Calculated properties

Q: What does rev-vdW-DF2 give for HfV5 (Cmmm)?
A: The volume is 15 Å³/atom.

Task: estimate the HSE12s result for Mg2Sc2O5 (P63/mmc).
Answer: calculated band gap 4.8 eV

Q: What does r²SCAN give for AlGaSSe2 (Imm2)?
A: The volume is 27 Å³/atom.

Q: What does r²SCAN give for IrGa (Pnma)?
A: The reflectance at 589 nm is 52.64 %, the refractive index at 589 nm is 3.416, the extinction coefficient at 589 nm is 3.058, the refractive index at 193 nm is 2.475 and the extinction coefficient at 193 nm is 2.144.

Task: estimate the WC result for Sn3Bi6SbAs2 (C2/m).
Answer: density of states within about 0.4 eV of the Fermi level 0.545 states/eV per atom

Task: estimate the vdW-DF result for Sr2CaTl2As4 (C2/m).
Answer: density of states within about 0.2 eV of the Fermi level 0.102 states/eV per atom

Task: estimate the r²SCAN result for NiCu2 (Cmcm).
Answer: volume 11 Å³/atom

Q: What does r²SCAN give for Ni2CuAl4 (R-3m)?
A: The lattice constant a is 3.819 Å, the lattice constant c is 24.64 Å, the density is 4.624 g/cm³ and the mean distance to the nearest neighbour is 2.406 Å.

Task: estimate the GGA-PBEsol result for In2AlAsSb2 (F222).
Answer: density 6.637 g/cm³, mean distance to the nearest neighbour 2.806 Å, lattice constant a 3.082 Å, lattice constant b 7.838 Å, lattice constant c 23.82 Å and mean distance from the As site to its 4 nearest neighbours 2.820 Å

Task: estimate the LDA+U result for Sr3Fe3Si2SbO14 (P321) (120° spin configuration).
Answer: largest spin moment on one atom 3.678 μB and energy relative to the parallel start -31.23 meV per Fe atom
When Sr3Fe3Si2SbO14 (P321) is measured, the ordered moment is 4.31 μB (for Fe, 1.8 K, neutron powder diffraction).

Task: estimate the OFR2 result for VRuNiPt (Pmmm).
Answer: density of states within about 0.2 eV of the Fermi level 0.973 states/eV per atom and mean Fermi velocity 2.694 10⁵ m/s

Task: estimate the MACE-MPA-0 (machine-learned potential) result for Au2CuIn (P4/mmm).
Answer: volume 18 Å³/atom

Task: estimate the r²SCAN+D3(BJ) result for nitronium nitrate (nitrogen(V) oxide) (under an applied pressure of 0.5 GPa).
Answer: volume 11 Å³/atom
Measurements on N2O5 (P63/mmc) at ambient pressure find a volume of 11.89 Å³/atom (diffraction).

Q: What does HSE give for Al4Te3Se3 (Cm)?
A: The density is 3.954 g/cm³, the mean distance to the nearest neighbour is 2.473 Å, the lattice constant a is 13.06 Å, the lattice constant b is 7.423 Å, the lattice constant c is 7.420 Å and the β of the conventional cell is 121.8 °.

Task: estimate the SOGGA result for BaSrHg2Sb2 (P-3m1).
Answer: volume 30 Å³/atom

Q: What does HSE give for Cs2CdZnF6 (Fm-3m)?
A: The calculated band gap is 5.6 eV.

Task: estimate the MS1 result for Na2HgSnS2Te2 (Fmm2) (under uniaxial strain of +1.5% in the [001] direction).
Answer: calculated smallest direct gap 0.501 eV

Q: What does PBEsol+D3(BJ) give for aluminium?
A: The density of states within about 0.2 eV of the Fermi level is 0.374 states/eV per atom and the mean Fermi velocity is 14.80 10⁵ m/s.

Q: What does GGA-PBEsol give for Zr4NbCN4 (R3m) (+3.6% biaxial strain in the (0001) plane, other dimensions held)?
A: The energy relative to the unstrained cell is 55.41 meV/atom and the mean in-plane stress, positive in tension is 19.64 GPa.

Task: estimate the SCAN0 result for AsSe (P21/c) (+1% uniaxial strain along [010]).
Answer: calculated band gap 2.6 eV
Experimentally, unstrained AsSe (amorphous) has an optical gap of 1.55 eV (298 K, photon energy where absorption coefficient is about 8 cm-1, optical transmission).

Task: estimate the HSE result for Cu3NbSe3Te (R3m).
Answer: onset of strong absorption (10 per μm) 2.879 eV, reflectance at 589 nm 24.04 %, refractive index at 589 nm 2.924, extinction coefficient at 589 nm 0.000, refractive index at 193 nm 2.128 and extinction coefficient at 193 nm 0.942

Task: estimate the optB86b-vdW result for Mn3CoPtNi7 (Pmm2).
Answer: net magnetic moment 1.3 μB/atom

Q: What does HSE03 give for YRu2NiGa4 (R-3m)?
A: The calculated band gap is 0.0 eV.

Task: estimate the MACE-MPA-0 (machine-learned potential) result for Gd2Zn2In (P4/mbm).
Answer: shear modulus (Hill average) 29.48 GPa, Young's modulus (Hill average) 75.72 GPa, elastic constant C11 94.33 GPa, elastic constant C12 28.97 GPa, elastic constant C13 48.92 GPa and elastic constant C33 84.74 GPa